First-principles data

1. CoRuPt2Ni6Al6 in Imm2: SOGGA volume 12.1 Å³/atom
2. AgCu in R-3m: PET-MAD-S 1.6 (machine-learned potential) volume 14.6 Å³/atom
3. Nb<sub>2</sub>Rh in I4/mcm: r2SCAN+SOC volume 17.1 Å³/atom
4. Sr<sub>5</sub>Se<sub>4</sub>Te in I4/m: PET-OMAD-S+D3(BJ) (machine-learned potential) volume 29.7 Å³/atom
5. CuAg2Sn3Sb3 in R3: rVV10 (remark: doubtful: it relaxed to a cell whose proportions differ from the given one's by over 8%) volume 26.4 Å³/atom
6. Zr<sub>5</sub>NO<sub>2</sub> in C2/c: MACE-MPA-0 (machine-learned potential) volume 15.2 Å³/atom
7. PdFe3CuNi2 in P1: DFT-PBEsol volume 11.6 Å³/atom
8. gamma-H4NBr in P4/nmm: r2SCAN+D3(BJ) volume 10.7 Å³/atom; vs experimental value: volume = 11.70 Å³/atom (diffraction)
9. Ti<sub>3</sub>TaIn<sub>2</sub> in P-3m1: r2SCAN+SOC volume 18.2 Å³/atom
10. NiPd<sub>2</sub>Cd<sub>4</sub> in I4/mmm: PET-OMat-S (machine-learned potential) volume 17.6 Å³/atom
11. Ga4Al2PSb5 in Cm: DFT-PBEsol volume 27.3 Å³/atom
12. Sc<sub>2</sub>AsTe in C2/m: MACE-MPA-0 (machine-learned potential) volume 23.0 Å³/atom
13. Mn2B in I4/mcm: DFT-PBEsol volume 8.6 Å³/atom; vs experimental value: volume = 9.29 Å³/atom (diffraction)
14. Pb<sub>2</sub>HgS<sub>3</sub> in C2/m: PET-OMAD-S (machine-learned potential) volume 24.4 Å³/atom
15. cubic BaFeO<sub>3</sub>: DFT-r2SCAN volume 12.2 Å³/atom; vs experimental value: BaFeO3 (R3m): volume = 13.08 Å³/atom (293 K, diffraction)
16. Tl<sub>2</sub>InWO<sub>3</sub>F<sub>3</sub> in R3: DFT (LDA) volume 17.5 Å³/atom
17. AuAg4 in I4/mmm: DFT-PBEsol volume 16.7 Å³/atom
18. Nb<sub>2</sub>CrB<sub>2</sub> in P4/mbm: DFT (LDA) volume 11.0 Å³/atom
19. NiAuSn<sub>3</sub> in P2<sub>1</sub>/c: DFT-r2SCAN volume 20.7 Å³/atom
20. MgCdTe2 in Pmn21: optB88-vdW volume 35.5 Å³/atom
21. HfTi<sub>3</sub>C<sub>2</sub>N<sub>2</sub> in C2/m: DFT-PBEsol volume 10.2 Å³/atom
22. TiNbCo<sub>16</sub> in C2/m: DFT-r2SCAN (remark: doubtful) volume 11.4 Å³/atom
23. MgCdPt<sub>4</sub>Ga<sub>2</sub> in Cmmm: DFT-r2SCAN volume 15.4 Å³/atom
24. TaNO in C2/m: DFT-r2SCAN volume 13.5 Å³/atom; vs experimental value: volume = 13.51 Å³/atom (diffraction)